Computed values

Crystal; Space group; Case; Theory; Result; experiment
Cd3B2Ge3C2; P-6m2, no. 187; pressurized to 3 GPa; r2SCAN meta-GGA; "lattice constant a 3.576 Å; lattice constant c 13.69 Å; density 6.580 g/cm³; mean distance to the nearest neighbour 2.181 Å; shortest distance from B to its first shell of neighbours 2.162 Å; longest distance from B to its first shell of neighbours 2.162 Å"; -
NaTlO2; R-3m; -; GGA-PBEsol; "lattice constant a 3.367 Å; lattice constant c 16.49 Å; density 7.984 g/cm³; mean distance to the nearest neighbour 2.344 Å"; a = 3.35, c = 16.5 Å (powder, diffraction)
Ti4InAlN2; P-6m2, no. 187; -; GGA-PBEsol; "lattice constant a 3.009 Å; lattice constant c 13.73 Å; density 5.573 g/cm³; mean distance to the nearest neighbour 2.274 Å; shortest distance from Al to its first shell of neighbours 2.818 Å; longest distance from Al to its first shell of neighbours 3.009 Å"; -
PtTl4; Im-3m, no. 229; pressurized to 1 GPa; r2SCAN meta-GGA; "lattice constant a 6.583 Å; density 11.79 g/cm³; mean distance to the nearest neighbour 2.850 Å; shortest distance from Tl to its first shell of neighbours 2.850 Å; longest distance from Tl to its first shell of neighbours 2.850 Å; change in volume -2.385 %"; -
c-ZrO2; -; -; GGA-PBE; "lattice constant a 5.122 Å; density 6.092 g/cm³; mean distance to the nearest neighbour 2.218 Å"; a = 5.08 Å (fluorite), density = 5.89 g/cm³ (cubic, single crystal)
LuYAl2O6; Fm-3m, no. 225; -; GGA-PBEsol; "lattice constant a 7.315 Å; density 7.021 g/cm³; mean distance to the nearest neighbour 1.980 Å"; -
Fe2Pt3Ni3; P-4m2, no. 115; -1% isotropic strain within the (001) plane; GGA-PBEsol; "lattice constant a 3.640 Å; lattice constant c 7.527 Å; density 14.54 g/cm³; mean distance to the nearest neighbour 2.563 Å; shortest distance from Pt to its first shell of neighbours 2.554 Å; longest distance from Pt to its first shell of neighbours 2.683 Å"; -
CrNb2CN2; Imm2, no. 44; -; GGA-PBEsol; "lattice constant a 3.056 Å; lattice constant b 4.314 Å; lattice constant c 9.122 Å; density 7.671 g/cm³; mean distance to the nearest neighbour 2.104 Å"; -
Ti2TaNbRu4; P4/mmm, no. 123; -; GGA-PBEsol; "lattice constant a 3.061 Å; lattice constant c 12.62 Å; density 10.87 g/cm³; mean distance to the nearest neighbour 2.650 Å; shortest distance from Ti to its first shell of neighbours 2.609 Å; longest distance from Ti to its first shell of neighbours 2.659 Å"; -
dhcp Al; P63/mmc, no. 194; -; GGA-PBEsol; "lattice constant a 2.837 Å; lattice constant c 9.351 Å; density 2.749 g/cm³; mean distance to the nearest neighbour 2.837 Å"; Al (Fm-3m): density = 2.7 g/cm³ (cast)
PdAu2In; P3m1, no. 156; pressurized to 8 GPa; r2SCAN meta-GGA; "lattice constant a 3.026 Å; lattice constant c 8.660 Å; density 14.87 g/cm³; mean distance to the nearest neighbour 2.744 Å"; -
TaIrO4; P21/c, no. 14; -; GGA-PBE; "lattice constant a 5.037 Å; lattice constant b 4.998 Å; lattice constant c 5.015 Å; density 11.50 g/cm³; mean distance to the nearest neighbour 2.032 Å; β of the conventional cell 90.20 °"; -